First-principles data

Q: What does PET-OMAD-S (machine-learned potential) give for tetragonal CuAg9 [P4/m, No. 83]?
A: The B0 is 118 GPa.

Q: What does DFT (r2SCAN) give for SrLa2SnO6 [R3]?
A: The mh* (harmonic average over directions) is 1.665 m₀.

Q: What does DFT (PBEsol) give for hexagonal AlNiPdTi [P-6m2, No. 187] (-1% biaxial strain in the (10-10) plane)?
A: The volume is 14.1 Å³/atom.

Q: What does rev-vdW-DF2 give for orthorhombic AuLi3I4 [Amm2, No. 38]?
A: The mh* (harmonic average over directions) is 0.683 m₀.

Q: What does PET-OMat-S (machine-learned potential) give for YCuZnIn2 [I4mm]?
A: The polycrystalline shear modulus in the Voigt-Reuss-Hill approximation is 26.41 GPa, the modulus of elasticity (Hill average) is 70.45 GPa, the elastic modulus C11 is 91.55 GPa, the elastic modulus C12 is 56.86 GPa, the elastic modulus C13 is 59.30 GPa and the elastic modulus C33 is 103.8 GPa.

Q: What does PBE+U give for orthorhombic AlFeRbF6 [Imma, No. 74]?
A: The magnetic moment per atom is 0.00 μ_B/atom.

Q: What does OFR2 give for tetragonal SnSc2 [P4/nmm, No. 129]?
A: The ΔHf is -0.63 eV/atom.

Task: estimate the DFT (PBEsol) result for cubic CoMn2Ge [F-43m, No. 216] (remark: doubtful).
Answer: magnetic moment per atom 0.75 μ_B/atom
In experiments on it, the saturation moment per atom is 0.7475 μB (polycrystal, 5 K, SQUID).

Task: estimate the DFT (r2SCAN) result for tetragonal Ga3LiCa [I-4m2, No. 119].
Answer: density of states N(E) averaged over approximately EF ± 0.2 eV 0.328 states/eV per atom, polycrystalline shear modulus in the Voigt-Reuss-Hill approximation 37.34 GPa, modulus of elasticity (Hill average) 90.56 GPa, elastic modulus C11 104.8 GPa, elastic modulus C12 15.55 GPa and elastic modulus C13 32.69 GPa

Q: What does DFT (r2SCAN) give for monoclinic WNiSe4 [P2/c, No. 13] (+0.75% uniaxial strain along [100])?
A: The volume is 19.3 Å³/atom.

Q: What does DFT (PBEsol) give for orthorhombic Ag2Se [Cmcm, No. 63]?
A: The a is 4.604 angstrom, the lattice constant b is 7.760 angstrom, the c-axis length is 7.268 angstrom, the volumetric mass density is 7.539 g/cm^3 and the mean nearest-neighbor separation is 2.533 angstrom.
As measured, Ag2Se (P212121) has a density of 8 g/cm³.

Q: What does hybrid DFT (HSE06) give for fluorite-type PdH2?
A: The polycrystalline shear modulus in the Voigt-Reuss-Hill approximation is 25.82 GPa, the modulus of elasticity (Hill average) is 73.65 GPa, the νH is 0.426, the isotropic aggregate VP is 4.909 km/s, the polycrystalline transverse sound velocity is 1.759 km/s and the Debye temperature from elastic constants is 308.2 K.

Task: estimate the DFT (r2SCAN) result for hexagonal Mn2C [P63/mmc, No. 194].
Answer: volumetric mass density 7.769 g/cm^3, mean nearest-neighbor separation 1.962 angstrom, a 2.599 angstrom, c-axis length 8.908 angstrom and average distance from the C site to its 6 nearest neighbors 1.962 angstrom

Task: estimate the DFT (r2SCAN) result for triclinic Pb2AgCu3S4Se2 [P1, No. 1].
Answer: volumetric mass density 5.959 g/cm^3, mean nearest-neighbor separation 2.368 angstrom, a 6.482 angstrom, lattice constant b 7.017 angstrom, c-axis length 7.031 angstrom and average distance from the Pb site to its 4 nearest neighbors 2.787 angstrom

Task: estimate the DFT (LDA) result for rhombohedral PbAt2 [R-3m, No. 166].
Answer: me* 0.17 m₀

Q: What does PET-OMat-S (machine-learned potential) give for tetragonal CoRb2F4 [I4/mmm, No. 139] (+2% uniaxial strain along [110])?
A: The volume is 17.8 Å³/atom.

Task: estimate the rev-vdW-DF2 result for rhombohedral VHf2S6 [R-3, No. 148] (-1.5% biaxial strain in the (0001) plane).
Answer: volume 19.8 Å³/atom

Q: What does DFT (r2SCAN) give for cubic CdRhIrTi [F-43m, No. 216]?
A: The density of states N(E) averaged over approximately EF ± 0.2 eV is 0.218 states/eV per atom and the average Fermi velocity is 4.011 10⁵ m/s.

Q: What does DFT (r2SCAN) give for orthorhombic CoMn2Si3 [Cmmm, No. 65]?
A: The distance from Co to its farthest first-shell neighbor is 2.467 angstrom.

Task: estimate the PET-OMat-S (machine-learned potential) result for trigonal RbCsTeSe [P3m1, No. 156].
Answer: volume 48.0 Å³/atom

Q: What does OFR2 give for orthorhombic Cd4Te3S [Amm2, No. 38]?
A: The volume is 33.3 Å³/atom.

Q: What does hybrid DFT (HSE06) give for rhombohedral MgCaLi2Br6 [R3, No. 146]?
A: The me* is 0.34 m₀.

Task: estimate the MS1 result for InAl5P2As4 [P3m1] (at 1.5 GPa).
Answer: volume 22.7 Å³/atom

Q: What does DFT (PBEsol) give for orthorhombic MnScGe [Pnma, No. 62] (remark: not the ground state; without LO-TO splitting)?
A: The highest-frequency Γ mode without LO–TO splitting is 283 cm-1.

Task: estimate the DFT (r2SCAN) result for LiS8 [Cm].
Answer: a 10.24 angstrom, lattice constant b 7.835 angstrom, c-axis length 6.197 angstrom, volumetric mass density 2.194 g/cm^3, mean nearest-neighbor separation 1.963 angstrom and conventional unit cell angle β 126.7 deg

Q: What does DFT (PBEsol) give for monoclinic Al5Cu3IrRu [Cm, No. 8]?
A: The density of states N(E) averaged over approximately EF ± 0.2 eV is 0.317 states/eV per atom.

Q: What does rev-vdW-DF2 give for orthorhombic AlFe [Pnma, No. 62] (remark: doubtful: it includes the strain energy of another functional's geometry)?
A: The ΔHf is -0.27 eV/atom.
When AlFe (Pm-3m) is measured, the formation enthalpy is -0.26 eV/atom (thermochemical measurement).

Task: estimate the DFT (r2SCAN) result for SiO2 [P21/c] (-0.75% biaxial strain in the (100) plane).
Answer: me* 0.56 m₀
As measured, SiO2 (amorphous) has an electron mass of 0.5 m_e (film, tunnelling effective mass, thermally grown thin oxide, Fowler-Nordheim tunnelling).

Task: estimate the DFT (PBEsol) result for KNi2S2 [I4/mmm].
Answer: ΔHf -0.67 eV/atom

Q: What does HSE06+D3 give for C4H10 [P21/c] (at 1 GPa)?
A: The volume is 7.0 Å³/atom.

Task: estimate the optB88-vdW result for orthorhombic TaSe5 [Cmcm, No. 63] (-0.5% biaxial strain in the (100) plane).
Answer: density of states N(E) averaged over approximately EF ± 0.4 eV 0.362 states/eV per atom

Q: What does DFT (r2SCAN) give for monoclinic SnCa2Sr4GeSe8 [C2/m, No. 12]?
A: The me* is 0.32 m₀.